{"formula": "post-aragonite barium carbonate", "xc": "r2SCAN+rVV10", "average volume per atom [Å³ per atom]": 13.0, "measured": "BaCO3 (Pnma): volume = 15.23 Å³/atom (298 K, diffraction)"}
{"formula": "FeTi3S6", "sg": "P-31c, No. 163", "xc": "r2SCAN meta-GGA", "average volume per atom [Å³ per atom]": 17.6}
{"formula": "Ba4MgHgP4", "sg": "Cm, No. 8", "xc": "r2SCAN+rVV10", "enthalpy of formation [eV/atom]": -1.11}
{"formula": "BaPrFe2O6", "sg": "I4/mmm", "xc": "r2SCAN meta-GGA", "remark": "4f moments left out", "maximum local moment m_max [Bohr magnetons]": 3.73, "net magnetization [T]": 0.38, "absolute value of the spin polarization at EF [%]": 22, "energy of the lowest non-ferromagnetic order relative to the ferromagnetic state [meV per magnetic atom]": -39}
{"formula": "Cu3TaTe3S", "sg": "R3m, No. 160", "xc": "HSE06 hybrid DFT", "computed bandgap [eV]": 1.73}
{"formula": "graphite monofluoride (CF)", "xc": "r2SCAN+rVV10", "computed bandgap [eV]": 3.35, "measured": "CF (fluorographene): optical gap = 3.8 eV (298 K, sheets dispersed in acetone, band-to-band emission peak, photoluminescence)"}
{"formula": "niobium indium carbide (Nb2InC)", "sg": "P-3m1, No. 164", "xc": "r2SCAN meta-GGA", "net magnetization [Bohr magnetons per atom]": 0.00}
{"formula": "TaCrGe", "sg": "P-62m", "xc": "r2SCAN meta-GGA", "volumetric mass density [g/cm³]": 11.11, "crystal binding energy relative to isolated atoms [eV/atom]": 5.32, "density of states at the Fermi level [per eV per atom]": 0.59}
{"formula": "CsCu2NbSe4", "sg": "Ama2", "xc": "r2SCAN+rVV10", "reaction energy for release of solid selenium [eV per Se atom]": 0.89, "relative mass loss Δm/m0 for the first Se removal step [%]": 15.7}
{"formula": "Cu3GeO5", "sg": "P-1, No. 2", "xc": "r2SCAN meta-GGA", "volumetric mass density [g/cm³]": 6.10, "energy relative to competing phases [meV per atom]": 129, "crystal binding energy relative to isolated atoms [eV/atom]": 4.29, "density of states at the Fermi level [per eV per atom]": 0.04}
{"formula": "sodium chlorate (NaClO3)", "sg": "P213, No. 198", "case": "start: r²SCAN", "xc": "G0W0 from r2SCAN", "minimum direct G0W0 band gap (r2SCAN starting point) [eV]": 9.71, "smallest vertical gap minus band gap by single-shot GW on r2SCAN orbitals [eV]": 0.00}
{"formula": "B20 rhodium monogermanide", "xc": "DFT (PBE)", "compression modulus [GPa]": 100}